Simulation summary

Cu₂BaGeS₄ in P3₁21, No. 152 / LAK / average volume per atom: 22.6 Å^3/atom [experiment: Cu2BaGeS4 (P31): volume = 21.65 Å³/atom (diffraction)]
OsSb₂ in Pnnm, No. 58 / HSEsol / average volume per atom: 20.8 Å^3/atom [experiment: volume = 21.26 Å³/atom (diffraction)]
chalcopyrite ZnGeAs₂ / RPBE / average volume per atom: 24.2 Å^3/atom [experiment: volume = 22.40 Å³/atom (diffraction)]
BaV2O6·H2O in P212121 / B3LYP (remark: it relaxed far from the starting structure) / average volume per atom: 14.8 Å^3/atom
rock-salt BaSe in Fm-3m / BLYP / average volume per atom: 38.9 Å^3/atom [experiment: volume = 35.94 Å³/atom (diffraction)]
Na6Si3OS8 in P21/c / vdW-DF3-opt2 / average volume per atom: 21.5 Å^3/atom
Th₃Si₂ in P4/mbm, No. 127 / DFT (PBEsol) / average volume per atom: 24.7 Å^3/atom [experiment: volume = 25.50 Å³/atom (diffraction)]
Ag₂Sc in I4/mmm, No. 139 / SCAN / average volume per atom: 18.2 Å^3/atom
Zn₂P₂S₆ in C2/m, No. 12 / HSE06+D3 / average volume per atom: 18.9 Å^3/atom
Ba4Ru3O10 in Cmce / DFT (LDA) / average volume per atom: 13.9 Å^3/atom
AuCdCsS₂ in Cmme, No. 67 / revPBE+D3 / average volume per atom: 27.8 Å^3/atom [experiment: volume = 27.93 Å³/atom (diffraction)]
Mn2ZnAs2 in P-3m1 / r2SCAN+rVV10 / average volume per atom: 19.2 Å^3/atom [experiment: volume = 19.13 Å³/atom (diffraction)]